{"formula": "Al3BN4", "case": "sheet", "xc": "HSE06@PBE", "calculated E_g [eV]": 4.1}
{"formula": "PdCoIr2Si8", "sg": "Cmmm", "xc": "DFT-r2SCAN", "D(E) averaged from about 0.4 eV below to about 0.4 eV above E_F [states/eV per atom]": 0.248}
{"formula": "cubic BaF2", "xc": "SCAN", "volume [A^3/atom]": 20, "experimental value": "volume = 19.86 Å³/atom (diffraction)"}
{"formula": "WTaS3Se", "sg": "No. 156", "case": "P on the S site (site 1 of 3), 16.7% P doping", "xc": "r2SCAN+D3(BJ)", "lattice constant a [angstrom]": 3.289, "unit-cell parameter c [angstrom]": 12.42, "mean dopant-site bond length (CN = 3) [angstrom]": 2.440, "ΔV_atom/V_atom [%]": 0.535}
{"formula": "ZrHfSe2Te2", "sg": "No. 6", "xc": "DFT-PBE", "D(E) averaged from about 0.2 eV below to about 0.2 eV above E_F [states/eV per atom]": 0.212}
{"formula": "AlTi", "sg": "No. 187", "case": "(11-20) facet, slab thickness = 5.8 Å", "xc": "DFT-PBE", "surface energy σ [J m-2]": 1.5}
{"formula": "K3P", "sg": "No. 194", "case": "neutral missing K atom (11-fold site), 24-atom simulation cell", "xc": "DFT (LDA)", "maximum local spin moment [Bohr magnetons]": 0.055}
{"formula": "HfTiS2Se2", "sg": "Pm", "case": "sheet, 1 layer", "xc": "rev-vdW-DF2", "formation enthalpy [eV atom⁻¹]": -1.4}
{"formula": "Al2CuNi", "sg": "No. 123", "xc": "PET-OMat-S (machine-learned potential)", "volume [A^3/atom]": 13}
{"formula": "NbTaLi2O6", "sg": "No. 146", "case": "neutral missing O atom (site 1 of 2), 40-atom simulation cell, with respect to the elemental phases", "xc": "BLYP", "remark": "doubtful: it includes the strain energy of another functional's geometry", "formation energy E_f [eV]": 6.3}
{"formula": "CdMgSSe", "sg": "No. 156", "case": "(11-20) facet, slab thickness = 8.4 Å", "xc": "DFT-PBE", "electron affinity (EA) [eV]": 3.9}
{"formula": "AuGa2", "sg": "Fm-3m", "case": "(111) surface, 7.0 Å film", "xc": "DFT-PBE", "electron work function [eV]": 4.2}